vdW-DF2 predicts that LiCuInAlTe3S (P1) has a volume per atom of 30.1 Å³/atom. HSE06 gives tetragonal Pt$_3$Ni$_2$Au (#123) (at 10 GPa) (remark: doubtful; without LO-TO splitting) an ω$_{max}$(Γ) of 271 cm^-1. PBEsol gives SrAs2Sc2O7 (R32) (remark: without LO-TO splitting) an ω$_{max}$(Γ) of 832 cm^-1. SevenNet-0 (machine-learned potential) predicts that hexagonal Ba$_3$La (#187) (remark: without LO-TO splitting) has an ω$_{max}$(Γ) of 71 cm^-1. HSE06 gives tetragonal Ga$_4$SbAsBi$_2$ (#82) a bulk modulus B of 51 GPa. sX-LDA gives BaSe3 (P-421m) a computed band gap E$_g$ of 1.54 eV. Experimentally, it has a band gap of 1.6 eV (powder, optical absorption edge). r2SCAN predicts that trigonal Sn$_4$SiGe$_3$ (#156) has a volume per atom of 28.3 Å³/atom. mBEEF predicts that monoclinic CsRb$_3$Au$_2$Bi$_2$ (#6) has an electron effective mass m* of 0.25 m₀. PET-MAD-S 1.6 (machine-learned potential) gives LaYO3 (P-3m1) (-1% uniaxial strain along [0001]) a directionally averaged lattice thermal conductivity κ$_L$ at room temperature of 2.384 W/mK, a κ$_{lat}$ ⊥ c at room temperature of 2.591 W/mK, a κ$_{ph}$ ∥ c at room temperature of 1.971 W/mK and an isotropic average of the lattice thermal conductivity tensor at room temperature in the absence of isotopic disorder of 2.385 W/mK. MS-PBEl gives cubic Ni$_6$In$_2$C (#225) a N(E) within ~0.2 eV of E$_F$ of 0.653 states/eV per atom. HSE06 predicts that tetragonal InAlSb$_2$ (#115) (+1.6% biaxial strain in the (001) plane, other dimensions held) has a mean NN distance of 2.765 Å, a minimum first-shell distance around Al of 2.721 Å and a maximum distance from Al to its first-shell neighbors of 2.731 Å. HISS gives orthorhombic MgGeZn$_3$O$_5$ (#44) (on the lattice of MgCdZn3O5) a computed minimum direct energy gap of 2.117 eV. HISS gives monoclinic Zr$_2$TiSnS$_6$Se$_2$ (#8) (remark: doubtful) a computed band gap E$_g$ of 0.54 eV. PBEsol predicts that orthorhombic Hf$_2$Pd$_3$PtAu$_2$ (#21) has a N(E) within ~0.4 eV of E$_F$ of 0.291 states/eV per atom, a Voigt–Reuss–Hill shear modulus of 85.68 GPa, a polycrystalline Young's modulus (Hill) of 225.6 GPa, a maximum zone-centre vibrational frequency of the computational cell of 191.3 cm^-1, a mixing energy relative to HfPd$_2$Au and HfPt$_2$Au in the I4/mmm structure of -6.645 meV per atom and a polycrystalline Poisson's ratio ν (Hill average) of 0.316. GW (G0W0@HSE06) predicts that CdS (P42/mnm) (-3.6% uniaxial strain along [110]) has a computed band gap E$_g$ of 2.49 eV. Experiment gives unstrained CdS (phase not stated) a band gap of 2.43 eV (298 K, direct, bulk value). PET-OMAD-S (machine-learned potential) predicts that rutile titanium dioxide has a volume per atom of 10.3 Å³/atom. As measured, it has a volume of 10.41 Å³/atom (diffraction). HSE06 gives Zr2Ta3Al (Cmmm) an enthalpy of formation of 0.00 eV per atom. r2SCAN predicts that Y10CuAu (I4/mmm) (on the lattice of La10CuAu) has a lowest optical phonon frequency at Γ (imaginary shown as negative) of 32.52 cm^-1. MACE-MPA-0+D3(BJ) (machine-learned potential) gives In2AlBAs4 (Amm2) (+2.25% biaxial strain in the (001) plane, other dimensions held) a lowest optical phonon frequency at Γ (imaginary shown as negative) of 53.74 cm^-1. PBE0 gives tetragonal zircon bismuth vanadate a computed minimum direct energy gap of 4.596 eV. PET-MAD-S 1.6 (machine-learned potential) gives PtAuAgZn (P4mm) (remark: without LO-TO splitting) an ω$_{max}$(Γ) of 197 cm^-1. r2SCAN gives tetragonal SrNi$_2$As$_2$ (#139) (-1.5% biaxial strain in the (100) plane) a computed band gap E$_g$ of 0.00 eV. Experiment gives unstrained SrNi2As2 (I4/mmm) a band gap of 0 eV (a metal, no gap). MS0 gives rhombohedral HgMn$_4$S$_2$Te$_3$ (#160) (remark: not the ground state; doubtful: it includes the strain energy of another functional's geometry) an enthalpy of formation of -0.49 eV per atom. PET-OMat-S (machine-learned potential) gives B20 RuGe (#198) (+2.25% biaxial strain in the (111) plane) a strain energy E$_s$ of 14.16 meV per atom and an average of the two in-plane principal stresses (tension taken as positive) of 6.696 GPa. HSE06 gives cubic VRh$_3$ (#221) (-1.2% uniaxial strain along [001]) a lowest optical phonon frequency at Γ (imaginary shown as negative) of 121.0 cm^-1. PET-OMAD-S (machine-learned potential) gives monoclinic Y$_2$TaNbO$_8$ (#5) a bulk modulus B of 155 GPa. PBEsol gives LaAuPd2 (R3m) (on the lattice of LaAuCu2) a N(E) within ~0.2 eV of E$_F$ of 0.578 states/eV per atom and a mean carrier speed at the Fermi energy of 3.798 10⁵ m/s. GFN1-xTB (tight binding) predicts that dhcp palladium (-0.8% uniaxial strain along [11-20]) has a lowest optical phonon frequency at Γ (imaginary shown as negative) of 38.24 cm^-1. r²SCAN+SOC predicts that trigonal Cd$_4$HgZnTe$_6$ (#156) has a volume per atom of 34.1 Å³/atom. rev-vdW-DF2 predicts that ZnTeO4 (P2/c) (+3.6% biaxial strain in the (010) plane) has a computed minimum direct energy gap of 0.915 eV. HSE06+BSE predicts that tetragonal Li$_2$CaOTe (#123) has an index of refraction at 589 nm (excitons included) of 2.688. rev-vdW-DF2 predicts that monoclinic NaIn$_2$GaI$_4$ (#10) (+0.75% uniaxial strain along [001]) has a strain energy E$_s$ of 0.103 meV per atom and an axial stress under uniaxial loading (tensile positive) of 0.099 GPa.